* BiKS$_2$ (No. 166): PBEsol (remark: without LO-TO splitting) highest zone-center phonon frequency 251 cm⁻¹
* InAgTe$_2$ chalcopyrite: PBEsol volume 33 Å³ per atom [measured: volume 33.02 Å³/atom (diffraction)]
* WSrS$_4$ (No. 88): PET-OMAD-S (machine-learned potential) (remark: without LO-TO splitting) highest zone-center phonon frequency 472 cm⁻¹
* RbO$_3$Br (No. 160): PBEsol elastic constant C44 13.38 GPa, Poisson's ratio (Hill average) 0.228, longitudinal speed of sound in a polycrystal 3.018 km/s, transverse speed of sound in a polycrystal 1.791 km/s, elastic Debye temperature 226.4 K
* MgRu2 (Fd-3m): PW91 calculated band gap 0.0 eV
* Mo2AsP (P-6m2): r2SCAN elastic constant C13 150.7 GPa, elastic constant C33 457.5 GPa, elastic constant C44 165.5 GPa, Drude plasma energy (mean over directions) 5.251 eV, Drude plasma energy (in the basal plane) 4.880 eV, Drude plasma energy (along c) 5.924 eV
* MgSrSi (No. 187), lattice fixed to that of SrAlSi: PBEsol mean distance to the nearest neighbour 2.757 Å, mean distance from the Mg site to its 3 nearest neighbours 2.448 Å
* CuAu-ordered Ga$_{0.5}$Al$_{0.5}$As, +1.6% uniaxial deformation along [001], cell otherwise fixed: PBEsol mean distance to the nearest neighbour 2.467 Å, shortest distance from As to its first shell of neighbours 2.467 Å, longest distance from As to its first shell of neighbours 2.468 Å
* BaLiAs (No. 187), at a pressure of 1 GPa: LDA volume 25 Å³ per atom
* fluorite-type NbH2 (Fm-3m): PBE volume 8 Å³ per atom [measured: volume 7.92 Å³/atom (diffraction)]
* SnF4 (I4/mmm): PBE+D3(BJ) volume 14 Å³ per atom [measured: volume 13.01 Å³/atom (diffraction)]
* delta′-NbN, (0001)-plane biaxial strain: +1.2%: PET-MAD-S 1.6 (machine-learned potential) energy relative to the unstrained cell 5.998 meV/atom, mean in-plane stress, positive in tension 7.360 GPa